CuAu-I GaAlAs₂, -2.4% uniaxial strain parallel to [001]
functional: GFN1-xTB (tight binding)
mean atomic volume: 22.7 Å^3/atom

zinc blende aluminum arsenide (F4̄3m)
functional: r2SCAN+D3(BJ)
mean atomic volume: 22.6 Å^3/atom
observed: volume = 22.67 Å³/atom (diffraction)

wurtzite zinc(II) oxide, at p = 8 GPa
functional: PBE+D3
mean atomic volume: 11.7 Å^3/atom
observed: ZnO (P63mc) at ambient pressure: volume = 11.80 Å³/atom (diffraction)

InAlP2 (P-4m2), +0.8% biaxial strain in the (100) plane
functional: GFN1-xTB (tight binding)
mean atomic volume: 24.0 Å^3/atom

AlB2-type tantalum diboride, at p = 4 GPa
functional: DFT (PBEsol)
mean atomic volume: 8.9 Å^3/atom
observed: TaB2 (P6/mmm) at ambient pressure: volume = 8.90 Å³/atom (diffraction)

cubic lithium sulphide
functional: rev-vdW-DF2
mean atomic volume: 15.4 Å^3/atom
observed: volume = 15.62 Å³/atom (diffraction)

CoCuIn₂ (Fm3̄m)
functional: PET-OMat-S (machine-learned potential)
mean atomic volume: 16.1 Å^3/atom

γ-cuprous bromide (F4̄3m), at p = 0.5 GPa
functional: GFN1-xTB (tight binding)
mean atomic volume: 24.3 Å^3/atom
observed: CuBr (F-43m) at ambient pressure: volume = 23.09 Å³/atom (diffraction)

Pt₂Si (diplatinum silicide) (I4/mmm), at p = 7.5 GPa
functional: optB88-vdW
mean atomic volume: 15.4 Å^3/atom
observed: Pt2Si (I4/mmm) at ambient pressure: volume = 15.49 Å³/atom (diffraction)

GeSi₃ (P4̄m2), -2.4% biaxial strain parallel to (001)
functional: r2SCAN meta-GGA
mean atomic volume: 20.1 Å^3/atom

CaGe (Cmcm)
functional: DFT (PBE)
mean atomic volume: 25.3 Å^3/atom

K₄ZnAs₂ (R3̄m), at p = 1 GPa
functional: SevenNet-0 (machine-learned potential)
mean atomic volume: 35.0 Å^3/atom
observed: K4ZnAs2 (R-3m) at ambient pressure: volume = 36.67 Å³/atom (293 K, diffraction)

LiF (lithium fluoride) (Fm3̄m), +1% uniaxial strain parallel to [001]
functional: DFT (PBEsol)
mean atomic volume: 8.1 Å^3/atom
observed: unstrained LiF (Fm-3m): volume = 8.17 Å³/atom (diffraction)

PbZn₂S₂Se (I4̄m2)
functional: PET-OMat-S (machine-learned potential)
mean atomic volume: 26.0 Å^3/atom

alpha-titanium
functional: DFT (PBEsol)
mean atomic volume: 16.7 Å^3/atom
observed: volume = 17.66 Å³/atom (diffraction)

BAlN2 (R-3m)
functional: DFT (PBEsol)
mean atomic volume: 6.8 Å^3/atom

VNbCN (P3m1)
functional: PET-MAD-S 1.6 (machine-learned potential)
mean atomic volume: 9.9 Å^3/atom

zinc blende cadmium selenide (F4̄3m), -0.5% biaxial strain parallel to (001)
functional: DFT (PBEsol)
mean atomic volume: 28.0 Å^3/atom
observed: unstrained CdSe (P63mc): volume = 28.05 Å³/atom (diffraction)

Ge5Si (I-4m2)
functional: GFN1-xTB (tight binding)
mean atomic volume: 23.9 Å^3/atom

K2Te (Fm-3m)
functional: DFT (PBEsol)
mean atomic volume: 44.3 Å^3/atom
observed: volume = 45.15 Å³/atom (diffraction)

L10 PdAg (P4/mmm)
functional: r2SCAN meta-GGA
mean atomic volume: 16.0 Å^3/atom

1T-tin(IV) selenide (P3̄m1)
functional: DFT-LDA
mean atomic volume: 24.5 Å^3/atom
observed: volume = 25.74 Å³/atom (diffraction)

zinc blende boron phosphide, +1.6% uniaxial strain parallel to [001]
functional: PET-MAD-S 1.6+D3(BJ) (machine-learned potential)
mean atomic volume: 11.7 Å^3/atom
observed: unstrained BP (F-43m): volume = 11.77 Å³/atom (diffraction)

GaAlP₂ (P3m1), +2% biaxial strain parallel to (0001)
functional: DFT (PBEsol)
mean atomic volume: 20.9 Å^3/atom